DFT results

Within DFT (PBE), Ge3Si3N8 (P-6) (+1.5% biaxial strain in the (0001) plane) is found to have a strain normal to the (0001) plane of -0.560 %. Zn4SSe2Te (Pmm2) was studied in Stillinger-Weber (force field), where its lowest optical phonon at the zone centre (negative if imaginary) equals 68.99 cm⁻¹. Within DFT-LDA, hexagonal aluminum phosphide AlP (P63/mmc) is found to have a lowest optical phonon at the zone centre (negative if imaginary) of -134.2 cm⁻¹. trigonal PbSiGe2 (P3m1) was studied in DFT (PBE), where its formation energy equals 0.22 eV per atom. Measurements on HfSiO4 (I41/amd) find a formation enthalpy of -2050 kJ/mol (powder, 298 K, drop solution calorimetry). orthorhombic HfSiO4 (Cmmm) was studied in SevenNet-l3i5+D3(BJ) (machine-learned potential), where its formation energy equals -3.01 eV per atom. Within DFT (PBE), cubic indium silver oxide InAgO (F-43m) (on the lattice of NaAgO) is found to have a lowest optical phonon at the zone centre (negative if imaginary) of 145.5 cm⁻¹. Within DFT (PBE), tetragonal CoPtAgAl intermetallic (P4mm) (remark: doubtful) is found to have a lattice constant a of 2.867 Å and a lattice constant c of 7.024 Å. A 2D sheet of GeSnI4 was studied in HSE06+D3(BJ), where its electron affinity equals 3.79 eV. Within DFT (PBEsol), monoclinic gallium bismuth aluminum oxide GaBiAl2O6 (Pm) is found to have a hole mass (harmonic mean over directions) of 2.518 m_e. trigonal cadmium zinc sulfide CdZnS2 (P3m1) (+1% biaxial strain in the (0001) plane) was studied in WC, where its energy relative to the unstrained cell equals 1.333 meV/atom and its mean in-plane stress, positive in tension equals 1.109 GPa. tetragonal strontium titanium iridium oxide Sr2TiIrO6 (P4/mmm) was studied in DFT (PBEsol), where its volume equals 12.0 Å³ per atom. HfNiGeSi (Pmn21) (+2.4% biaxial strain in the (010) plane, other dimensions held) was studied in SevenNet-0 (machine-learned potential) (remark: doubtful: it relaxed to a cell whose proportions differ from the given one's by over 8%), where its energy relative to the unstrained cell equals 16.62 meV/atom and its mean in-plane stress, positive in tension equals 6.518 GPa. Within DFT (PBEsol), trigonal platinum cobalt nickel silicide PtCoNiSi6 (P3m1) (at 4.5 GPa) is found to have a calculated band gap of 0.00 eV. orthorhombic SnGeSi2O8 (Immm) was studied in MACE-MPA-0 (machine-learned potential), where its bulk modulus equals 233 GPa. Experiment gives Si0.75Ge0.25 (diamond-type random alloy, Fd-3m) a highest zone-centre phonon of 502 cm⁻¹ (film, 300 K, Raman scattering). Within SevenNet-l3i5 (machine-learned potential), orthorhombic GeSi3 (Fmm2) (-1.5% uniaxial strain along [001]) (remark: without LO-TO splitting) is found to have a highest zone-center phonon of 431 cm⁻¹. cubic lanthanum cadmium sulfide La2CdS4 (Fd-3m) was studied in DFT (PBE) (remark: without LO-TO splitting), where its highest zone-center phonon equals 288 cm⁻¹.